Computed values

Compound, Space group, Case, measured, Method, Remark, Result
Cu2ZnSiSeS3, "Cm, #8", -, -, DD-r2SCANH with spin-orbit coupling, -, calculated energy band gap 2.47 eV
SrPdTeO6, "P312, #149", -, -, HSE06, -, "κ_ph at 300 K along the most thermally conductive direction, from the BTE at the HSE06 level 14.45 W/(m·K)"
Ca3Hf2O7, "Cmc21, #36", -, -, r2SCAN, -, V/N 13.3 A^3/atom
Cu2ZnSnSe2S2, "Fmm2, #42", -, -, r2SCAN, -, magnetic moment per atom 0.00 Bohr magnetons per atom
Mg6NiO8, Fm-3m, -, -, r2SCAN+U, -, bulk modulus B 155 GPa
Mn7PdN2, "P4/mmm, #123", -, -, r2SCAN, -, shear modulus G 83 GPa; tensile modulus 206 GPa
In5Sb3S3, Pmm2, -, -, r2SCAN+rVV10, -, formation enthalpy -0.36 eV atom⁻¹
Mg2Ga5, "I4/mmm, #139", -, -, r2SCAN, -, "ħω_p (r²SCAN) 4.91 eV; 300 K resistivity of 8-nm-wide square nanowires calculated with the r²SCAN functional 32.7 μΩ-cm; electrical resistivity due to phonon scattering at 77 K, calculated with Ziman's formula and the r2SCAN functional 2.82 μΩ-cm; electron transport lifetime τ_tr at 300 K (Drude model, r2SCAN) 12.3 fs; phonon-limited temperature coefficient of resistivity α (300 K) 0.358 % per K; ratio of the largest to the smallest principal resistivity calculated with r2SCAN 2.12"
Cd2P2O7, P-1, -, -, r2SCAN+rVV10, -, shear modulus G 37 GPa; tensile modulus 95 GPa
Y3InN2, "P63/mmc, #194", -, -, r2SCAN, -, lowest principal value of ρ_e-ph at 300 K from r2SCAN with any correction for spin-orbit interaction 23.99 μΩ-cm
FeCo4Ni7, "P-1, #2", -, -, r2SCAN, -, V/N 10.7 A^3/atom
Er3Fe5O12, "Ia-3d, #230", -, -, HSE06, 4f levels left out, calculated energy band gap 3.19 eV
Sr3Nb2O7, "I4/mmm, #139", (001) surface plane, -, r2SCAN, -, workfunction 1.84 eV
La4AuTe3, "Cmmm, #65", -, -, HSE06, -, calculated energy band gap 0.00 eV
ZrNbFe4, "F-43m, #216", -, -, r2SCAN, -, shear modulus G 88 GPa; tensile modulus 220 GPa
TlPrTe2, "R-3m, #166", -, "density = 6.76 g/cm³ (α-NaFeO2 type, X-ray density)", r2SCAN, -, ρ_calc 6.68 g cm⁻³; formation energy ΔE_cp relative to the most competing phases -46 meV/atom
BiSc(PO4)2, "I-4m2, #119", -, -, r2SCAN, -, "largest eigenvalue of κ_lat (r2SCAN, phonon BTE, T = 300 K) 4.41 W/(m·K)"
Nd2Si2O7 (neodymium pyrosilicate), "C2/m, #12", -, "Nd2Si2O7 (P41): thermal conductivity = 1.2 W/(m K) (polycrystal, 295 K, steady-state thermoreflectance)", Boltzmann equation in the hybrid HSE06, -, relative weight of the Wigner coherence term in κ_lat at 300 K (BTE with the HSE06 hybrid functional) 4.58 %; HSE06 anisotropy ratio (max/min) of the lattice thermal conductivity at 300 K 2.01; HSE06 lattice thermal conductivity along the least conductive direction at 300 K 4.04 W/(m·K); mean fractional phonon linewidth ⟨Γ/ω⟩ at T = 300 K from HSE06 2.2 %; HSE06-BTE ⟨κ_l⟩ at 300 K 5.98 W/(m·K)
La2Pt3Ge, Pmm2, -, -, "r2SCAN, with independent particles", -, extinction coefficient k of the film at 365 nm 2.36; film RI at 365 nm 2.55
Y3CuO6, "P-1, #2", -, -, r2SCAN+U, -, formation enthalpy -3.12 eV atom⁻¹
Cu2ZnMn3O8, "P4332, #212", -, -, r2SCAN+U, -, shear modulus G 62 GPa; tensile modulus 165 GPa
Na4CuO3, "Cc, #9", -, -, Boltzmann equation in r2SCAN+U, -, "relative contribution of phonon coherences to the lattice thermal conductivity at 300 K (BTE, r2SCAN+U) 51.00 %; average phonon linewidth-to-frequency ratio at 300 K from the Boltzmann transport equation with r2SCAN+U 7.30 %"
Cs2Rh2Sn, R-3m, -, -, r2SCAN+rVV10, the magnetic order is undecided, magnetic moment per atom 0.08 Bohr magnetons per atom
Mg2HgCdSe4, "I-42m, #121", -, -, HSE06, -, calculated smallest direct gap 1.98 eV; calculated energy gap including spin-orbit interaction 1.85 eV
Fe2Co3Ga, "P-3m1, #164", -, -, r2SCAN, -, width of the hyperbolic energy window 0.00 eV; CIELAB chroma 6; L* value 82; CIELAB a* -1; CIE b* 6; minimum ħω_p over polarizations 4.95 eV
Sr3TaAs3O, "Pnma, #62", -, -, r2SCAN, -, "BTE-calculated LTC along the a axis at 300 K using r2SCAN 4.07 W/(m·K); lattice thermal conductivity along the b axis at 300 K (BTE, r2SCAN) 3.47 W/(m·K); lattice contribution to the c-axis thermal conductivity at 300 K from Boltzmann transport theory at the r2SCAN level 1.88 W/(m·K); r2SCAN BTE mean free path Λ_50 at 50% thermal conductivity accumulation at 300 K 32.5 nm; lattice contribution to the thermal conductivity at 300 K (directional average, single isotope per element, r2SCAN + BTE) 3.17 W/(m·K); Γ_4ph/Γ_total of heat-carrying phonons at 300 K (r2SCAN, BTE) 6.7 %"
Mg2InSbN4, "Pmn21, #31", -, -, r2SCAN, -, shear modulus G 64 GPa; tensile modulus 166 GPa
SrRh4Sb2, I4/mcm, -, -, r2SCAN+rVV10, -, formation enthalpy -0.44 eV atom⁻¹
1T-titanium(IV) telluride, "P-3m1, #164", -, "density = 6.34 g/cm³ (hexagonal), cohesive energy = 3.84 eV per atom (heats of formation)", r2SCAN, -, ρ_calc 5.82 g cm⁻³; formation energy ΔE_cp relative to the most competing phases -36 meV/atom; atomization energy per atom 3.90 eV atom⁻¹; N(E_F) 0.39 per eV per atom
Ba2W3O10, "C2/m, #12", -, -, Boltzmann equation in r2SCAN, -, wave-like tunneling fraction of the lattice thermal conductivity at 300 K from the Boltzmann transport equation with r2SCAN 22.15 %; mean phonon Γ/ω at 300 K (r2SCAN BTE) 2.83 %
CaSb4Te7, "P-3m1, #164", -, -, r2SCAN+rVV10, -, "largest eigenvalue of κ_lat (r2SCAN, phonon BTE, T = 300 K) 1.91 W/(m·K)"
ZnAuGaS3, Cm, (112) surface, -, r2SCAN+rVV10, -, specific surface energy 0.48 J/m2